Calculated properties

We ran DFT-PBE on a 2D form of Mo2S3Se and found that its conduction-band effective mass is 0.50 m₀.

In experiments on CdGa2S4 (I-4), the electron mass is 0.19 m_e (single crystal, in the basal plane, 10 K, analysis of measured exciton spectra). When CdGa2S4 [Fd-3m] is calculated with DFT (r2SCAN), the conduction-band effective mass is 0.47 m₀.

When SnSi2Ge3 [Cc] (+1.5% biaxial strain in the (001) plane, other dimensions held) is calculated with DFT (r2SCAN), the conduction-band effective mass is 0.13 m₀.

When Cs4CdPb3Br12 [Im-3m] is calculated with DFT-PBEsol, the conduction-band effective mass is 0.28 m₀.

We ran DFT-PBEsol on a sheet of InBiSb4Se6Te3 (+1.2% biaxial strain in its plane) and found that its conduction-band effective mass is 0.27 m₀.

When CdZn6O7 [Imm2] (under biaxial strain of +2.4% in the (010) plane, other dimensions fixed) is calculated with DFT-PBEsol (remark: doubtful: the gap is so narrow that the bands may be inverted), the conduction-band effective mass is 0.07 m₀.

We ran PBE+D4 on In2Ga2SSe3 [P3m1] and found that its conduction-band effective mass is 0.10 m₀.

When ScInYN3 [P-3m1] is calculated with DFT-PBE, the conduction-band effective mass is 0.35 m₀.